Computed values

Compound & Space group & Case & experiment & Functional & Remark & Result \\
\hline
SnSiO$_{4}$ (010) surface & Cmmm & 6.5 Å film & - & PW91 & - & valence band maximum below the vacuum level 7.78 eV \\
Ga$_{2}$SeS & - & sheet & - & DFT (PBEsol) & doubtful & CBM depth below vacuum 4.04 eV \\
WZr$_{3}$S$_{2}$Se$_{6}$ & P3m1 & neutral point defect v$_{\mathrm{Se}}$ (site 6 of 6), 36-atom cell, from the pure elements & - & DFT (r2SCAN) & doubtful: it includes the strain energy of another functional's geometry & E$_{f}$ 2.55 eV \\
MgPb (110) surface & P4/mmm & 15.7 Å film & - & DFT (PBEsol) & doubtful: it includes the strain energy of another functional's geometry & specific surface energy 0.54 J/m2 \\
KO$_{4}$Cl (001) surface & Pnma & 7.3 Å film & - & PBE+D3(BJ) & - & valence band maximum below the vacuum level 7.52 eV \\
NiCu$_{4}$Al$_{5}$ & Cm & - & - & MACE-MPA-0 (machine-learned potential) & - & volume per atom 13.8 Å3/atom \\
ZrTiSi$_{4}$ & F222 & neutral point defect v$_{\mathrm{Si}}$ (next to 9 Si, 3 Ti and 2 Zr), 36-atom cell & - & DFT (PBE) & - & density of electronic states g(E) within roughly 0.4 eV on either side of the Fermi level 0.451 states/eV per atom \\
CoCu$_{3}$ (001) surface & Cmcm & 5.3 Å film & - & DFT (PBE) & - & density of electronic states g(E) within roughly 0.2 eV on either side of the Fermi level 0.851 states/eV per atom; spin polarization near E$_{F}$ -60.75 %; maximum atom-resolved spin moment 1.810 μ_B \\
In2GaAlO6 & P-6m2 & Hg substituting for In, 1 in 6 & - & DFT (PBE) & - & energy of substitution 4.69 eV \\
PdNi (10$\bar{1}$0) surface & P$\bar{3}$m1 & 9.2 Å film & - & DFT (PBEsol) & - & avg. NN distance r$_{NN}$ 2.457 Å; geometric slab thickness excluding atomic radii 7.711 Å; shortest nearest-neighbor distance 2.370 Å \\
monoclinic ZrO2 & P21/c & (001) surface, 10.4 Å film & ZrO2 (phase not stated): electron affinity 2.4 eV & DFT (PBEsol) & - & CBM depth below vacuum 3.53 eV \\
TiTaRe$_{2}$ (110) surface & Fm$\bar{3}$m & 6.7 Å film & - & DFT (r2SCAN) & - & density of electronic states g(E) within roughly 0.2 eV on either side of the Fermi level 1.048 states/eV per atom \\
TiCo$_{4}$Al & F$\bar{4}$3m & - & - & DFT (r2SCAN) & - & cell parameter a 6.529 Å \\
YLuN$_{2}$ & P4/mmm & - & - & PET-MAD-S 1.6 (machine-learned potential) & - & bulk elastic modulus 155 GPa \\
MgP2SnS6 & C2 & sheet, 1 layer & - & r2SCAN+rVV10 & - & CBM depth below vacuum 3.71 eV \\
Hf2TiNiSi8 & Pm & neutral Si vacancy (next to 2 Ni and 2 Si), 24-atom cell & - & DFT (PBEsol) & - & density of electronic states g(E) within roughly 0.4 eV on either side of the Fermi level 0.387 states/eV per atom \\
Ba$_{2}$F$_{2}$BrCl & P4mm & neutral point defect v$_{\mathrm{F}}$, 24-atom cell & - & DFT (PBEsol) & - & computed largest energy gap near the Fermi level 3.899 eV; computed energy gap between occupied and unoccupied states 0.465 eV \\
Si$_{4}$Ge$_{3}$C & P3m1 & - & - & SevenNet-0 (machine-learned potential) & - & alloy formation enthalpy from the P63mc parent compounds SiC and SiGe 305.7 meV/atom \\
SnMgSTe & R3m & neutral point defect v$_{\mathrm{Te}}$, 28-atom cell, from the pure elements & - & r2SCAN+rVV10 & - & E$_{f}$ 1.71 eV \\
Cd$_{2}$SeTe (11$\bar{2}$0) surface & P3m1 & 6.7 Å film & - & DFT (LDA) & doubtful: it includes the strain energy of another functional's geometry & specific surface energy 0.40 J/m2 \\
HfTiCl$_{8}$ & P2 & point defect S$_{\mathrm{Cl}}$ (site 4 of 4), 1 in 24 & - & PBE+D3(BJ) & - & energy of substitution 2.42 eV \\
ZrPtSi$_{2}$ (010) surface & Pmn2$_{1}$ & 11.5 Å film & - & optB86b-vdW & - & density of electronic states g(E) within roughly 0.2 eV on either side of the Fermi level 0.473 states/eV per atom \\
BaSrTiSnO$_{6}$ (100) surface & I$\bar{4}$ & 11.3 Å film & - & DFT (PBEsol) & - & CBM depth below vacuum 3.61 eV \\
monoclinic sodium hydroxide & - & - & volume 10.98 Å³/atom (diffraction) & DFT (PBEsol) & - & volume per atom 10.5 Å3/atom \\